Simulation summary

Compound & Space group & Case & Functional & Remark & Result & observed \\
\hline
CuPt-ordered GaP0.5As0.5 & - & - & HSE06@PBE & - & calculated E_gap 1.48 eV & GaP0.5As0.5 (alloy, F-43m): band gap 2.0 eV (300 K) \\
monoclinic ordered In0.5Ga0.5As0.25Sb0.75 & Cm & +1.5% biaxial strain in the (001) plane & GGA-PBEsol & - & strain-induced change in total energy 3.346 meV per atom; ⟨σ_∥⟩ (tension positive) 1.178 GPa & - \\
trigonal ordered HgS0.5Se0.25Te0.25 & P3m1 & P3m1 order with 30% unlike pairs & GGA-PBE & doubtful: it includes the strain energy of another functional's geometry & total energy with respect to the P3m1 configuration with 40% unlike-atom pairs -0.390 meV per atom & - \\
tetragonal ordered K0.6Na0.4Br & I4/mmm & - & r²SCAN & - & enthalpy of formation -1.97 eV atom⁻¹ & - \\
tetragonal Al3RhRu4Ti2 & P4mm & - & GGA-PBEsol & - & V/N 13.6 Å3/atom & - \\
orthorhombic CoGe2 & Cmce & -0.5% uniaxial strain along [010] & PET-MAD-S 1.6 (machine-learned potential) & - & V/N 14.0 Å3/atom & - \\
trigonal ordered GaSe0.75S0.25 & P3m1 & -1% biaxial strain in the (0001) plane & PET-OMat-S+D3(BJ) (machine-learned potential) & - & strain-induced change in total energy 1.822 meV per atom; ⟨σ_∥⟩ (tension positive) -1.273 GPa & - \\
Ruddlesden-Popper TiSr2O4 & - & at 15 GPa & PET-OMAD-S (machine-learned potential) & - & V/N 12.2 Å3/atom & TiSr2O4 (I4/mmm) at ambient pressure: volume 13.58 Å³/atom (diffraction) \\
hexagonal Re3N2S3 & P-62m & - & GGA-PBEsol & - & enthalpy of formation 0.60 eV atom⁻¹ & - \\
rhombohedral Pt3FeZr2 & R-3m & - & GGA-PBEsol & - & enthalpy of formation -0.74 eV atom⁻¹ & - \\
zinc-blende CdSe & F-43m & - & HSE03 & - & calculated minimum vertical band gap 1.264 eV & band gap 1.7 eV (zincblende, 300 K) \\
orthorhombic ordered Na0.5Li0.5BCl4 & Amm2 & - & GGA-PBE & doubtful: it includes the strain energy of another functional's geometry & enthalpy of formation -1.43 eV atom⁻¹ & - \\
orthorhombic Ga3N2P & Imm2 & - & SevenNet-0 (machine-learned potential) & - & enthalpy of formation -0.18 eV atom⁻¹ & - \\
trigonal ReMoW2S8 & P3m1 & +1.6% biaxial strain in the (11-20) plane & GFN1-xTB (tight binding) & doubtful: it relaxed to a cell whose proportions differ from the given one's by over 8% & average DOS within approximately ±0.4 eV of the Fermi level 0.209 states/eV per atom; strain-induced change in total energy 2.834 meV per atom; ⟨σ_∥⟩ (tension positive) 1.612 GPa & - \\
ZrRuGe2Si2 & C2 & - & MACE-MPA-0 (machine-learned potential) & without LO-TO splitting & highest optical phonon frequency at Γ 301 1/cm & - \\
Ba2ZrSnO6 & P4/mmm & - & rigid-ion Morse (force field) & - & lowest zone-center optical phonon frequency (negative if imaginary) 96.54 1/cm & - \\
hexagonal ordered W0.75Mo0.25S2 & P-6m2 & - & r²SCAN+rVV10 & - & V/N 18.1 Å3/atom & - \\
tetragonal ordered MgS0.4Se0.4Te0.2 & I-4m2 & - & PET-OMat-S (machine-learned potential) & - & second-order elastic constant C44 21.46 GPa; Voigt-Reuss-Hill Poisson ratio ν_VRH 0.347; longitudinal wave velocity of the polycrystalline aggregate 4.736 km s⁻¹; transverse wave speed c_T in a polycrystalline solid 2.295 km s⁻¹; θ_D from elastic constants 257.0 K & - \\
SiZr3O8 & Pmm2 & - & DFT-LDA & - & density ρ 5.742 g/cm³; mean nearest-neighbour distance 1.917 Å; cell length a 3.558 Å; cell length b 6.683 Å; unit cell dimension c 5.226 Å; average Si-site bond length (8 nearest neighbors) 2.076 Å & - \\
rhombohedral ordered Ta0.6Nb0.4C & R-3m & - & GGA-PBEsol & - & V/N 11.0 Å3/atom & - \\
trigonal ordered MoS1.25Se0.75 & P3m1 & +2% biaxial strain in the (0001) plane & GFN1-xTB (tight binding) & doubtful: it relaxed to a cell whose proportions differ from the given one's by over 8% & V/N 19.4 Å3/atom & - \\
Li4Cd2PbSn & R-3m & - & GGA-PBE & - & V/N 19.6 Å3/atom & - \\
Ru5Si3 & Pbam & +0.8% biaxial strain in the (001) plane & GGA-PBEsol & doubtful: the average over energy may be far from the value at the Fermi level itself, and can even change the other way & average DOS within approximately ±0.4 eV of the Fermi level 0.733 states/eV per atom & - \\
fcc Fe & - & - & GGA-PBE & not the ground state & total magnetic moment per atom 1.06 Bohr magnetons per atom & Fe (fcc, Fm-3m): saturation moment per atom 2.5 μB (film, metastable fcc, epitaxial, high-spin, lattice constant 3.65 A) \\
hexagonal NaS & P6_3/mmc & - & PET-MAD-S 1.6 (machine-learned potential) & - & enthalpy of formation -0.37 eV atom⁻¹ & Na2S2 (β, P-62m): formation enthalpy -397.06 kJ/mol (single crystal, 298.15 K) \\
tetragonal Pb2Ni4K & I4/mcm & - & GGA-PBE & - & V/N 19.0 Å3/atom & - \\
trigonal ordered Cd0.25Mg0.75S0.5Se0.5 & P3m1 & - & GGA-PBE & - & direction-averaged hole mass m_h (harmonic mean) 0.572 m0 & - \\
marcasite-type RuSb2 & Pnnm & - & GGA-PBEsol & without LO-TO splitting & highest optical phonon frequency at Γ 249 1/cm & - \\
tetragonal Sn2LaNaO6 & I-42m & - & GGA-PBEsol & doubtful & direction-averaged hole mass m_h (harmonic mean) 1.530 m0 & - \\
Pt2SnSi & Pmn21 & -1% biaxial strain in the (001) plane & GGA-PBE & - & calculated E_gap 0.00 eV & - \\
hexagonal ordered W0.5Mo0.5Te2 & P-6m2 & - & DFT-LDA & doubtful: it includes the strain energy of another functional's geometry & enthalpy of formation -0.16 eV atom⁻¹ & - \\
tetragonal Ga2SrLi2 & I4/mmm & - & GGA-PBE & without LO-TO splitting & highest optical phonon frequency at Γ 337 1/cm & - \\